Computed values

compound  space group  case  theory  result  measured
CuAlSi2As4  P-42m  -  r²SCAN+rVV10  ρ 4.44 g/cm^3; formation energy ΔEcp relative to the most competing phases 36 meV per atom; cohesive energy of the solid 3.92 eV/atom  -
LaNiO2(O2)  P-1  -  r²SCAN+U  calculated lowest direct bandgap 1.12 eV  -
In11Ga12Ge2P23  P3m1  -  HSE06 hybrid DFT  cell volume per atom 22.9 Å³ per atom  -
GeSi8C9  P63cm  interstitial H (H(i))  r²SCAN+rVV10, against HSE06's band edges  depth ΔE of the deepest defect level from the closer of Ec and Ev 1.20 eV; position of the defect's donor level below E_CBM 1.20 eV; acceptor level position above Ev 1.74 eV  -
Cu2MgSiSe4  Pmn21  -  HSE06 hybrid DFT  cell volume per atom 22.3 Å³ per atom  volume = 21.98 Å³/atom (293 K, diffraction)
TiVSb4  P4/mcc  spin polarization neglected  r2SCAN meta-GGA  cell volume per atom 20.9 Å³ per atom  -
SrSnO2  Pmmn  -  r²SCAN+rVV10  magnetic moment 0.00 μB per atom  -
carbonyl sulfide (02-21)  R3m  -  r²SCAN+rVV10  γ_surf 0.12 J/m2  -